Calculated properties

Within r2SCAN+rVV10, C₁₂H₂₀N₁₂Na₂NiO₁₈ (P-1) is found to have an electron band mass of 47.00 m₀. Ti₂PdAu₂ (Cmcm) was studied in r2SCAN meta-GGA, where its shear elastic modulus equals 48.6 GPa, its Young's modulus equals 132 GPa, its Poisson's ratio ν equals 0.36, its mass density equals 12.1 g/cm³, its bulk modulus equals 158 GPa and its elastic anisotropy index Aᵁ equals 1.0. La₄Ir₄Ge₃ (C2/c) was studied in r2SCAN meta-GGA, where its ωp equals 1.77 eV, its Fermi-surface rms average of vF equals 2.94 ×10⁵ m/s, its bulk resistivity × electron mean free path equals 49.4 ×10⁻¹⁶ Ω m², its lowest Drude plasma frequency equals 1.70 eV, its maximum plasma frequency equals 1.91 eV and its ρλ product along the best axis equals 45.4 ×10⁻¹⁶ Ω m². Within r2SCAN meta-GGA, ErWO₄Br (P-1) is found to have a splitting of the top two valence bands of 0.52 eV. Within r2SCAN meta-GGA, W₂CoNiP₄ (P-3m1) is found to have a calculated energy band gap of 0.00 eV. (NH₃OH)₃PO₄ (R3c) was studied in r2SCAN+rVV10, where its minimum hydrogen–oxygen bond distance d_min equals 1.03 angstrom, its minimum nitrogen–hydrogen bond distance d_min equals 1.03 angstrom and its minimum phosphorus–oxygen bond distance d_min equals 1.54 angstrom. Within r2SCAN meta-GGA, RuGa₂ (Fddd) is found to have a Pugh's ductility index (B/G) of 1.79, a vl of 5.74 km/s, a shear wave velocity of 3.25 km/s, an average sound speed v_avg of 3.61 km/s, a Debye temperature of 446 K and a lower limit of lattice thermal conductivity of 1.2 W/(m·K). Experimentally, RuGa2 (Fddd) has a Debye temperature of 450 K (orthorhombic TiSi2 type, ceramic, from elastic constants, ultrasonic pulse echo). Within r2SCAN meta-GGA, NbVFe (Amm2) is found to have an ωp of 1.49 eV, a Fermi-surface rms average of vF of 1.44 ×10⁵ m/s, a bulk resistivity × electron mean free path of 35.0 ×10⁻¹⁶ Ω m², a lowest Drude plasma frequency of 1.45 eV, a maximum plasma frequency of 1.52 eV and a ρλ product along the best axis of 32.4 ×10⁻¹⁶ Ω m². Within r2SCAN meta-GGA, LiBaCu2P2 (P-3m1) is found to have an ε2 at 0.5 eV excluding the intraband (Drude) term of 23, an ε2 at 0.75 eV excluding the intraband (Drude) term of 13, an ε2 at 1 eV excluding the intraband (Drude) term of 9.1, an ε2 at 1.25 eV excluding the intraband (Drude) term of 7.8, an ε2 at 1.5 eV excluding the intraband (Drude) term of 6.5 and an ε2 at 2 eV excluding the intraband (Drude) term of 6.1. LaYGa₃ (Cmcm) was studied in r2SCAN meta-GGA, where its volume-normalized absorption cross section of a small nanosphere in water (400–700 nm) equals 15 μm²/μm³ and its volume-normalized absorption cross section of a small nanosphere in water (700–1350 nm) equals 5.8 μm²/μm³. ZnGa₂GeN₄ (I-42m) was studied in r2SCAN with spin–orbit coupling, where its valence-band spin splitting equals 0.00 meV and its conduction-band spin splitting equals 0.00 meV. Within r2SCAN shifted to the HSE06 gap, CsKAuH₃ (P6₃/mmc) is found to have an index of refraction at 589 nm for light polarized perpendicular to the c-axis of 2.01 and a refractive index along the c axis at 589 nm of 1.87.